With DFT-PBEsol, we obtain for AlB2As3 (space group I-4m2) (at 5 GPa) (remark: doubtful: two programs disagree under PBEsol) a directionally averaged lattice thermal conductivity κ_L at 300 K of 82.67 W m⁻¹ K⁻¹, a lattice thermal conductivity κ_L along c at 300 K of 52.81 W m⁻¹ K⁻¹ and an isotropic average of the lattice thermal conductivity tensor at 300 K in the absence of isotopic disorder of 83.94 W m⁻¹ K⁻¹. Calculations on magnesium nitride (Mg3N2) (space group R-3c, rhombohedral) with DFT-HSE06 yield a computed direct gap E_g,dir of 2.321 eV. As measured, Mg3N2 (Ia-3) has a band gap of 2.8 eV.